Calculated properties

Q: What does PET-OMat-S (machine-learned potential) give for the (11-20) surface of PtNi2CuAl6 in P3m1 (6.1 Å film)?
A: The surface energy per unit area is 1.40 J/m^2.

Task: estimate the r²SCAN result for Sb in Im-3m.
Answer: volume 26.9 A^3/atom
As measured, Sb (R-3m) has a volume of 29.96 Å³/atom (4 K, diffraction).

Q: What does HSEsol give for the (0001) surface of α-quartz GeO2 in P3121 (11.6 Å film)?
A: The electron affinity (EA) is 4.66 eV.

Task: estimate the HSE result for anatase TiO2 in I41/amd.
Answer: calculated lowest direct band-gap energy E_dir 3.973 eV
When TiO2 (I41/amd) is measured, the smallest direct gap is 3.5 eV (anatase).

Task: estimate the GGA-PBE result for neutral arsenic on the nickel site (As(Ni)) in hexagonal ordered NiAs0.5Sb0.5 in P-6m2 (32-atom cell, from the pure elements).
Answer: energy of formation 1.94 eV

Task: estimate the GGA-PBEsol result for hexagonal intermetallic Y3NiPd2Al3 in P-6.
Answer: N(E) within ~0.4 eV of E_F 0.667 states/eV per atom and ΔE_mix vs. P-62m YNiAl and P-62m YPdAl 9.281 meV per atom

Task: estimate the MACE-MPA-0+D3(BJ) (machine-learned potential) result for HT-clinoenstatite magnesium metasilicate.
Answer: E_form -3.04 eV/atom
Experimentally, MgSiO3 (enstatite (orthorhombic), Pbca) has a formation enthalpy of -1546.8 kJ/mol (298.15 K).

Task: estimate the PW91 result for the (010) surface of orthorhombic Ta3CN2 in Amm2 (13.8 Å film) (remark: doubtful: it includes the strain energy of another functional's geometry).
Answer: surface energy per unit area 3.26 J/m^2

Q: What does GGA-PBEsol give for the (11-20) surface of rhombohedral scandium niobium carbide (ScNbC2) in R-3m (9.5 Å film)?
A: The surface energy per unit area is 3.18 J/m^2.

Task: estimate the GGA-PBEsol result for orthorhombic intermetallic WMo2 in Fmmm.
Answer: volume 15.4 A^3/atom

Q: What does mBJ give for orthorhombic hafnia in P2_12_12?
A: The calculated widest DOS gap near the Fermi level E_F is 5.421 eV and the calculated energy of the lowest unoccupied state relative to the highest occupied state is 5.421 eV.
In the lab, HfO2 (phase not stated) shows a band gap of 5.8 eV (approximate value).

Q: What does GGA-PBE give for a scandium atom occupying a tantalum lattice site (Sc(Ta)) (next to 6 Si, 2 Ta and 4 W) in orthorhombic tantalum tungsten titanium silicide (Ta2WTiSi4) in Pmm2 (1 in 8)?
A: The energy of substitution is -0.10 eV.

Q: What does rVV10 give for rhombohedral GeBiSbTe4 in R3m (remark: without LO-TO splitting)?
A: The highest-frequency Γ mode without LO–TO splitting is 162 1/cm.

Task: estimate the r²SCAN result for a silicon atom occupying a phosphorus lattice site (Si(P)) (site 3 of 5) in monoclinic ordered Ga0.2Al0.8P in Cm (1 in 15) (remark: doubtful: it includes the strain energy of another functional's geometry).
Answer: energy of substitution 2.78 eV

Task: estimate the HSE06+D3(BJ) result for Cd substituting for In (next to 3 As and 1 P) in In3P2As in P3m1 (1 in 12).
Answer: calculated widest DOS gap near the Fermi level E_F 0.634 eV and calculated energy of the lowest unoccupied state relative to the highest occupied state 0.000 eV

Q: What does GGA-PBE give for a (110)-cut slab of intermetallic CrCo (about 9 Å thick ({100} on the underlying cubic axes), with Nb for the outermost Cr)?
A: The N(E) within ~0.2 eV of E_F is 1.312 states/eV per atom and the maximum site-projected spin moment is 0.000 μB.

Task: estimate the MACE-MPA-0+D3(BJ) (machine-learned potential) result for a sheet of 3R-MoSe2 in R3m (1 layer).
Answer: cleavage energy 0.49 J/m^2

Q: What does GGA-PBEsol give for the (100) surface of marcasite-type ruthenium ditelluride in Pnnm (5.3 Å film) (remark: doubtful: it includes the strain energy of another functional's geometry)?
A: The surface energy per unit area is 1.60 J/m^2.

Task: estimate the GGA-PBEsol result for a silver atom occupying a zinc lattice site (Ag(Zn)) in rhombohedral ordered Mg0.5Zn0.5GeO3 in R3 (1 in 4).
Answer: unit-cell edge length a 4.988 angstrom, c 13.97 angstrom, doped-site bond distance d_avg, averaged over the 3 nearest neighbours 2.145 angstrom and relative change in volume per atom 1.787 %

Task: estimate the r2SCAN+rVV10 result for the (110) surface of B2 FeV (4.0 Å film) (remark: doubtful: it includes the strain energy of another functional's geometry).
Answer: surface energy per unit area 2.71 J/m^2

Task: estimate the r²SCAN result for a neutral oxygen vacancy (V(O)) in cobalt aluminate spinel (56-atom cell, from the pure elements).
Answer: energy of formation 6.43 eV

Task: estimate the HSE06@PBE result for the (110) surface of C in Fd-3m (10.1 Å film, hydrogen-capped).
Answer: calculated lowest direct band-gap energy E_dir 2.845 eV
Experiment gives bulk C (diamond, Fd-3m) a smallest direct gap of 7.3 eV.

Q: What does PW91 give for the (100) surface of orthorhombic tantalum titanium silicide (TaTiSi2) in Cmmm (3.6 Å film) (remark: doubtful)?
A: The N(E) within ~0.2 eV of E_F is 1.172 states/eV per atom.

Q: What does GGA-PBEsol give for a neutral magnesium vacancy (V(Mg)) in hexagonal intermetallic Na2MgSn in P6_3/mmc (under +1.5% of biaxial strain in the (0001) plane, 32-atom cell)?
A: The maximum site-projected spin moment is 0.010 μB.